DFT results

At the BEEF-vdW level, In5SnSb2AsTe (space group P1) (remark: doubtful: it includes the strain energy of another functional's geometry) shows a ΔE_mix vs. P1 In₅SnSb₃Te and P1 In₅SnAs₃Te of 2.374 meV/atom.

At the DFT (LDA) level, a neutral aluminum-site vacancy (next to 4 P) in Al₃B₂P₃As₂ (space group R3m, No. 160) (supercell of 70 atoms) shows a calculated occupied-unoccupied gap of 0.000 eV.

According to DFT-PBEsol, fluorine incorporated on the oxygen sublattice (site 3 of 4) in PdCuP₂O₇ (space group C2, No. 5) (1 out of 21) (remark: not the ground state; doubtful) has a substitution energy of -0.89 eV.

According to DFT-r2SCAN, Ti₂Au₂C (space group R3̄m, No. 166) has an electronic density of states near the Fermi level (within about 0.2 eV) of 0.420 states/eV per atom.

At the DFT-PBEsol level, silicon incorporated on the gallium sublattice in In₃GaNAs₃ (space group P1, No. 1) (1 out of 4) shows a substitution energy of 0.16 eV.

At the DFT-PBEsol level, bismuth incorporated on the germanium sublattice in zinc germanate (space group I4₁/amd, No. 141) (1 out of 4) (remark: doubtful) shows a net spin magnetisation per cell of 0.208 Bohr magnetons and a maximum spin magnetic moment on a single atom of 0.033 Bohr magnetons.

According to MACE-MPA-0 (machine-learned potential), the Nb₃AsP₂ (010) surface (space group Fdd2, No. 43) (d_slab = 3.6 Å) has a specific surface energy of 1.67 J m-2.

According to DFT-PBEsol, disilver trioxide (space group Fdd2, No. 43) has an average volume per atom of 12.3 Å³ per atom. In experiments on it, the volume is 12.36 Å³/atom (diffraction).

According to BLYP, the (11-20) surface of AlB2-type TaB2 (space group P6/mmm) (7.7 Å film) has a work function φ of 4.44 eV. In the lab, TaB2 (P6/mmm) shows a work function of 4.06 eV (extrapolated to 0 K from linear high-temperature dependence).

At the DFT-r2SCAN level, arsenic incorporated on the antimony sublattice in ordered Ga₀.₅Al₀.₅Sb (space group I4̄2d, No. 122) (1 out of 16) shows a unit-cell parameter a of 6.133 angstrom, a unit cell dimension c of 12.22 angstrom, a mean dopant–neighbour distance over the 4 closest atoms of 2.516 angstrom and a volume change per atom of -1.474 %.

According to DFT-PBEsol, a neutral sulfur antisite on the selenium site (site 2 of 5) in a sheet of Hf₂TaSSe₅ (27-atom cell, chemical potentials of the pure elements) has a formation energy E_f of -0.42 eV.

According to DFT-r2SCAN, ordered BaIrAl₃.₅In₀.₅ (space group P2/m, No. 10) has a volumetric mass density of 5.968 g/cm^3, an average nearest-neighbor distance of 2.689 angstrom, a unit-cell parameter a of 7.864 angstrom, a b-axis length of 4.136 angstrom, a unit cell dimension c of 8.258 angstrom and a cell angle beta (conventional cell) of 94.10 deg.

At the PET-OMat-S (machine-learned potential) level, TaNb₄V₂N₇ (space group P6̄m2, No. 187) shows a bulk modulus B0 of 317 GPa.

According to DFT (LDA), the K₂SnBr₄ (001) surface (space group C2/m, No. 12) (d_slab = 15.7 Å) has an electron affinity of 3.19 eV.

According to rev-vdW-DF2, Sc₂Ru₃Al (space group Cmmm, No. 65) has an electronic density of states near the Fermi level (within about 0.2 eV) of 0.842 states/eV per atom.

According to MACE-MPA-0 (machine-learned potential), cadmium selenide (space group P4₂/mnm, No. 136) has an average volume per atom of 31.6 Å³ per atom. Experimentally, CdSe (P63mc) has a volume of 28.05 Å³/atom (diffraction).